| formula | space group | system | functional | remark | theoretical band gap Eg [eV] | lab value |
|---|---|---|---|---|---|---|
| Ti2Pt2GeSi | Pmn21 | -0.5% uniaxial strain along [010] | r2SCAN | - | 0.00 | - |
| AuLiO | Fddd, No. 70 | - | optB88-vdW | doubtful: it relaxed to a cell whose proportions differ from the given one's by over 8% | 0.59 | - |
| ordered In₀.₇₅Ga₀.₂₅P₀.₅As₀.₅ | Amm2, No. 38 | pressurized to 2 GPa | GLLB-SC | - | 0.81 | - |
| ordered MgSn₀.₅Si₀.₅N₂ | C2, No. 5 | +1.2% (001) biaxial strain | PBE0@PBE | - | 3.96 | - |
| ordered InP₀.₂₅As₀.₂₅Sb₀.₅ | Cm, No. 8 | +3% (001) biaxial strain | revTPSS | - | 0.00 | - |
| Al₃CuNiRu | Cmcm, No. 63 | - | r2SCAN | - | 0.00 | - |
| RbBe2BO3F2 | R32 | -3.6% biaxial strain in the (0001) plane, other dimensions held | PW91 | - | 6.27 | unstrained RbBe2BO3F2 (R32): optical gap = 7.75 eV (UV absorption edge) |
| Cd₂ZnSSe₂ | Imm2, No. 44 | - | PBE0@PBE | - | 2.22 | - |